Calculated properties

Mg4Zn3O7 [R-3m, no. 166], +1.5% axial strain in the [1-100] direction by GGA-PBEsol -> volume per atom 9.6 Å^3/atom
wurtzite CuCl [P63mc], +1% biaxial strain in the (0001) plane by GGA-PBE -> volume per atom 20.3 Å^3/atom [measured: unstrained CuCl (P63mc): volume = 21.25 Å³/atom (diffraction)]